Calculated properties

crystal  symmetry  case  experiment  functional  remark  result
tetragonal TaLaSbO  P4/nmm  -  -  SevenNet-l3i5 (machine-learned potential)  -  formation energy from the elements -1.5 eV/atom
trigonal NbSi4C5  P3m1  -  -  PBEsol  -  electronic density of states near the Fermi level (within about 0.2 eV) 0.326 states/eV per atom
tetragonal PdMn2Nb3  P4/mmm  -  -  HSE06  -  electronic density of states near the Fermi level (within about 0.4 eV) 0.432 states/eV per atom
rhombohedral TlAlK2I6  R3  -  -  r2SCAN  doubtful  harmonic average of the effective mass of holes over crystal directions 1.530 mₑ
L12 PbPt3  Pm-3m  -  volume 16.71 Å³/atom (diffraction)  PBEsol  -  average volume per atom 17 Å3/atom
hexagonal ordered NdNiGe0.5Si0.5  P-6m2  -  -  PET-OMat-S (machine-learned potential)  -  frequency of the lowest Γ-point optical mode (negative values denote imaginary frequencies) 79.56 1/cm
triclinic H2SeCl  P1  pressurized to 2 GPa  -  rVV10  -  unit cell dimension a 3.769 angstrom; unit-cell parameter b 5.781 angstrom; lattice parameter c 6.902 angstrom; calculated density 2.903 g/cm³; ⟨dNN⟩ 1.416 angstrom; shortest Cl–neighbor distance in the first coordination shell 1.338 angstrom
monoclinic ordered PbS0.2Te0.8  C2/m  -  -  HSE06  -  calculated Eg (direct) 1.093 eV
Nb2VMn3  P4/mmm  +3% biaxial strain in the (110) plane, other dimensions held  -  HSE06  -  frequency of the lowest Γ-point optical mode (negative values denote imaginary frequencies) 105.9 1/cm
tetragonal GaPtRhHf  I-4m2  -  -  PBEsol  -  elastic stiffness c13 167.2 GPa; elastic stiffness c33 322.1 GPa; elastic stiffness c44 65.71 GPa; direction-averaged ωp 2.479 eV; unscreened plasma frequency along c 3.335 eV; direction-averaged ρλ 47.13 10⁻¹⁶ Ω m²
monoclinic Pd4PtTa  P2/m  -  -  HSE06  -  average volume per atom 15 Å3/atom
orthorhombic TiTaSi2  Amm2  -  -  r2SCAN  -  formation energy from the elements -0.6 eV/atom
monoclinic ZrYAs2  C2/m  -  -  r²SCAN+SOC  -  electronic density of states near the Fermi level (within about 0.4 eV) 0.396 states/eV per atom
monoclinic SnCdS2  C2/m  -  -  PBEsol  -  frequency of the lowest Γ-point optical mode (negative values denote imaginary frequencies) 68.03 1/cm
BaIr2Sb2  I4/mmm  -  -  HSE06  -  electronic density of states near the Fermi level (within about 0.2 eV) 0.428 states/eV per atom
triclinic SnZrSe4  P-1  -  -  vdW-DF2  -  average volume per atom 29 Å3/atom